First-principles data

Sc₃BC₃, (110) slab, about 12 Å thick (on the ordered crystal's own axes), with Zr for the outermost Sc by hybrid DFT (HSE06) => theoretical bandgap energy 0.00 eV
RuTiSrBaO₆ (F4̄3m) by AM05 => theoretical bandgap energy 0.00 eV
RuY₂Ca, (110) slab, about 10 Å thick (on the ordered crystal's own axes), with Sr for the outermost Ca by DFT (r2SCAN) => theoretical bandgap energy 0.00 eV
Hf₂ScN₃(101̄0) surface (P3̄m1), 8.2 Å film by hybrid DFT (HSE06) => theoretical bandgap energy 0.00 eV
Mg2Au3Bi (P4/mmm) by rVV10 => theoretical bandgap energy 0.00 eV
Na2Cu2ZrS4 (C2/m) by DFT (r2SCAN) (remark: doubtful: the gap is so narrow that the bands may be crossed or inverted) => theoretical bandgap energy 0.11 eV
SnInAu₂Ba(110) surface (P4/nmm), 9.8 Å film by hybrid DFT (HSE06) => theoretical bandgap energy 0.00 eV
TaNbP4 (P-1) by hybrid DFT (HSE06) => theoretical bandgap energy 0.00 eV
orthorhombic perovskite MgTiO3 (Pnma) by DFT (r2SCAN) => theoretical bandgap energy 2.88 eV [experiment: MgTiO3 (R-3): band gap = 3.7 eV (298 K)]
perovskite CrInO₃ by PBEsol+DMFT (remark: not the ground state) => theoretical bandgap energy 1.83 eV
baddeleyite-type TaNO by hybrid DFT (HSE06) => theoretical bandgap energy 3.13 eV [experiment: band gap = 2.37 eV (powder, optical)]
NbTlOBr₄ (C2), free-standing 2D crystal, 2 layers by HSEsol => theoretical bandgap energy 1.83 eV
ZnCd₂S₂Te (P3m1) by DFT-LDA => theoretical bandgap energy 0.00 eV
Zn₄Au₂Zr₃ (C2/m) by hybrid DFT (HSE06) => theoretical bandgap energy 0.00 eV
GaRu₅Ti₄(110) surface (P4/mmm), 8.6 Å film by hybrid DFT (HSE06) => theoretical bandgap energy 0.00 eV
Ca2MgPt2 (Immm), (100) surface, 6.4 Å film by DFT (r2SCAN) => theoretical bandgap energy 0.00 eV
Ga₄V₂Zr(101) surface (I4/mmm), 12.0 Å film by hybrid DFT (HSE06) => theoretical bandgap energy 0.00 eV
GaV₂C (R3m) by WC => theoretical bandgap energy 0.00 eV
AuAsTe (P-1), (001) surface, 12.1 Å film by rev-vdW-DF2 => theoretical bandgap energy 0.00 eV
AgRbC₂(110) surface (P4/mmm), 18.9 Å film by DFT (r2SCAN) => theoretical bandgap energy 2.72 eV
ZnSiO₃(112̄0) surface (R3m), 11.0 Å film by optPBE-vdW => theoretical bandgap energy 2.77 eV
MnInScSe₃(110) surface (Cmcm), 3.7 Å film by hybrid DFT (HSE06) (remark: not the ground state; doubtful) => theoretical bandgap energy 1.30 eV
SnHf₈(100) surface (I4/mmm), 4.7 Å film by DFT (PBEsol) => theoretical bandgap energy 0.00 eV
InZn₂AgSr(100) surface (Imm2), 8.7 Å film by hybrid DFT (HSE06) => theoretical bandgap energy 0.00 eV
AlBaP₂O₈ (P3̄m1) by hybrid DFT (HSE06) => theoretical bandgap energy 0.00 eV
ZrNb3C3 (R3m) by HISS => theoretical bandgap energy 0.00 eV
Cs₂GeBr₅I (I4mm) by DFT-LDA => theoretical bandgap energy 0.33 eV
AlCuPtTi(110) surface (F4̄3m), 10.8 Å film by DFT-LDA => theoretical bandgap energy 0.00 eV
Zn₅CuHf₆(001) surface (Immm), 13.8 Å film by rev-vdW-DF2 => theoretical bandgap energy 0.00 eV
BiPb₂Pd₁₀Sb (I4/mmm) by OFR2 => theoretical bandgap energy 0.00 eV
ordered Mg₀.₅Hg₀.₅Se(100) surface (Pna2₁), 14.8 Å film by TM => theoretical bandgap energy 1.40 eV
SnK₂SeTe (P2₁/m) by hybrid DFT (HSE06) => theoretical bandgap energy 1.24 eV